Simulation summary

formula; space group; system; functional; remark; result; experiment
W2IrPt; I4/mmm, no. 139; -; HSE; -; calculated band gap 0.0 eV; -
Ir2MgGa; Fm-3m, no. 225; -; WC; -; volume 14 Å³/atom; -
YNiSi; P-6m2, no. 187; -; OFR2; -; volume 18 Å³/atom; -
Ca3Mg3In2; P-62m, no. 189; -; r²SCAN; -; "crystallographic density Dx 2.988 g cm⁻³; nearest-neighbor distance averaged over all atoms 3.183 angstrom; a 8.071 angstrom; lattice constant c 4.165 angstrom; average distance from the In site to its 9 nearest neighbors 3.199 angstrom"; -
CoNi2; I4/mmm, no. 139; ε_biax = +1% in the (001) plane; DFT-LDA; -; calculated band gap 0.0 eV; -
ordered Cd0.75Hg0.25S0.75Te0.25; Cm, no. 8; -; PET-MAD-S 1.6 (machine-learned potential); -; formation energy -0.6 eV/atom; -
Ti3ReNi2; P4/mmm, no. 123; +3% strain applied along the [100] axis; r²SCAN; -; "lattice constant c 8.658 angstrom; crystallographic density Dx 8.787 g cm⁻³; nearest-neighbor distance averaged over all atoms 2.622 angstrom; shortest Ni–neighbor distance in the first coordination shell 2.591 angstrom; longest Ni–X distance (X = first-shell neighbor) 3.183 angstrom; average lateral strain -1.039 %"; -
PtCu; P4/nmm, no. 129; -; PET-MAD-S 1.6 (machine-learned potential); -; volume 14 Å³/atom; -
germanium monotelluride; R-3m, no. 166; -; r2SCAN+rVV10; -; formation energy -0.1 eV/atom; GeTe (R3m): formation enthalpy = -49.6 kJ/mol (at 298 K)
LuScAu2O6; P2/m; +4.5% biaxial strain in the (100) plane, other dimensions held; GGA-PBEsol; -; softest optical mode frequency at q = 0 (negative if unstable) -49.11 cm^-1; -
β-silicon nitride; -; -0.75% strain applied along the [11-20] axis; MS1; -; volume 10 Å³/atom; unstrained Si3N4 (P63/m): volume = 10.39 Å³/atom (150 K, diffraction)
KNaYScS4; P2/m, no. 10; -; HSE; -; calculated Eg (direct) 3.014 eV; -
Ag5Pt; Cmmm, no. 65; -; GGA-PBEsol; -; volume 16 Å³/atom; -
CsCl-type VRu; -; -; PBEsol+SOC; -; mean density of states in a window of roughly ±0.4 eV centred on EF 1.664 states/eV per atom; -
ordered CaCuAs0.5Sb0.5; P-6m2, no. 187; ε_biax = +1.2% in the (10-10) plane; MACE-MPA-0 (machine-learned potential); without LO-TO splitting; maximum zone-center phonon frequency (no LO-TO splitting) 214 cm^-1; -
NaLi2AcP2; P-3m1, no. 164; ε_biax = -1.5% in the (0001) plane; r²SCAN; -; "a 4.341 angstrom; lattice constant c 7.308 angstrom; crystallographic density Dx 4.537 g cm⁻³; nearest-neighbor distance averaged over all atoms 2.710 angstrom; shortest P–neighbor distance in the first coordination shell 2.597 angstrom; longest P–X distance (X = first-shell neighbor) 3.152 angstrom"; -
Sc3AsS2; Immm; -; HSE; -; calculated band gap 0.0 eV; -
MgLi2SiTe4; I-42m, no. 121; +1% strain applied along the [100] axis; MN12-L; -; calculated band gap 1.8 eV; -
LuCr2Si2; I4/mmm, no. 139; -; r²SCAN; -; formation energy -0.5 eV/atom; -
Mo2VSi6; C222, no. 21; -; r²SCAN; -; formation energy -0.4 eV/atom; -
stibnite (antimony(III) sulfide); -; ε_biax = +1.5% in the (001) plane; DFT-LDA; -; "strain energy per atom 2.314 meV atom⁻¹; ⟨σ∥⟩ (tension positive) 1.080 GPa"; -
TaMoSi; Ima2, no. 46; -; GGA-PBEsol; -; "softest optical mode frequency at q = 0 (negative if unstable) 123.6 cm^-1; electron-phonon interaction constant lambda 0.706; mean free path le of conduction electrons at room temperature 2.532 nm"; -
Hf5ZrAuSn; Pmm2, no. 25; -; DFT-LDA; doubtful: it includes the strain energy of another functional's geometry; formation energy -0.3 eV/atom; -
LaYPt2; Amm2, no. 38; +1.6% biaxial strain parallel to (001), zero out-of-plane strain; GGA-PBEsol; -; softest optical mode frequency at q = 0 (negative if unstable) 63.31 cm^-1; -